Computed values

Q: What does PBEsol give for cubic titanium(IV) sulfide [Fd-3m]?
A: The average volume per atom is 18.5 Å³ per atom.
When TiS2 (C2/m) is measured, the volume is 39.12 Å³/atom (diffraction).

Q: What does HISS give for La2W4PbSiGe2C2 [I4mm]?
A: The average volume per atom is 17.3 Å³ per atom.

Task: estimate the r2SCAN result for tetragonal NaTbO$_2$ [I4$_1$/amd] (-1% (001) biaxial strain).
Answer: average volume per atom 13.7 Å³ per atom

Task: estimate the PET-MAD-S 1.6 (machine-learned potential) result for orthorhombic Ti$_2$TaGe$_6$ [C222].
Answer: average volume per atom 15.8 Å³ per atom

Task: estimate the PBEsol result for tetragonal AgNi$_2$VS$_4$ [P-42m] (uniaxial [110] strain of -1.2%).
Answer: average volume per atom 19.6 Å³ per atom

Task: estimate the PET-OMAD-S (machine-learned potential) result for orthorhombic InAl$_2$Sb$_3$ [Imm2].
Answer: average volume per atom 30.8 Å³ per atom

Q: What does PBEsol give for tetragonal PbCd$_4$Se$_5$ [I-4]?
A: The average volume per atom is 30.0 Å³ per atom.

Q: What does HSE06 give for tetragonal Ti$_3$Pd$_5$ [P4/mmm] (+1.6% (110) biaxial strain)?
A: The average volume per atom is 15.6 Å³ per atom.

Q: What does HSE06 give for rhombohedral PtNi$_3$O$_6$ [R3]?
A: The average volume per atom is 9.7 Å³ per atom.

Q: What does PET-MAD-S 1.6 (machine-learned potential) give for monoclinic Ba$_2$Ga$_3$Al [Cm]?
A: The average volume per atom is 27.3 Å³ per atom.

Task: estimate the mBEEF result for orthorhombic Rb$_4$K$_2$Au$_4$BrCl [Imm2].
Answer: average volume per atom 35.1 Å³ per atom

Task: estimate the r2SCAN result for tetragonal TaNi$_6$Ga [P4/mmm].
Answer: average volume per atom 11.5 Å³ per atom

Q: What does Stillinger-Weber (force field) give for trigonal zinc sulphide [P3m1] (+2% (10-10) biaxial strain)?
A: The average volume per atom is 20.1 Å³ per atom.
When unstrained ZnS (4-layer polytype, P63mc) is measured, the volume is 19.81 Å³/atom (diffraction).

Task: estimate the Tersoff (force field) result for monoclinic silicon dioxide [C2] (-1.6% (010) biaxial strain).
Answer: average volume per atom 15.6 Å³ per atom
Experimentally, unstrained SiO2 (P3221) has a volume of 12.54 Å³/atom (diffraction).

Task: estimate the OFR2 result for Cu4Si [I4/m] (+0.75% uniaxial strain along [001]).
Answer: average volume per atom 11.5 Å³ per atom

Task: estimate the HSE06 result for HfFeNiSi2 [I-4m2].
Answer: average volume per atom 13.2 Å³ per atom

Task: estimate the PET-MAD-S 1.6+D3(BJ) (machine-learned potential) result for monoclinic AgCuGa$_2$Te$_3$S [Cm].
Answer: average volume per atom 26.0 Å³ per atom

Task: estimate the PET-OMat-S (machine-learned potential) result for rhombohedral Na$_2$CaPbCl$_6$ [R3].
Answer: average volume per atom 28.5 Å³ per atom

Task: estimate the r2SCAN result for tetragonal RhZnAl$_4$ [I4$_1$/amd].
Answer: average volume per atom 17.0 Å³ per atom

Task: estimate the r2SCAN+SOC result for LaPtSi [I41md] (-1% biaxial strain in the (001) plane).
Answer: average volume per atom 21.9 Å³ per atom

Q: What does PBEsol give for tetragonal VIr$_2$Rh [P4/mmm] (-2% (110) biaxial strain)?
A: The average volume per atom is 13.1 Å³ per atom.

Task: estimate the HSEsol result for CsRb2BiF6 [R3] (-1% biaxial strain in the (0001) plane).
Answer: average volume per atom 22.9 Å³ per atom

Task: estimate the r2SCAN result for tetragonal Rb$_2$KTeH [P4/mmm] (uniaxial [100] strain of +2%).
Answer: average volume per atom 34.3 Å³ per atom

Task: estimate the PBEsol result for hexagonal HfPd$_2$Si [P6$_3$/mmc].
Answer: average volume per atom 16.0 Å³ per atom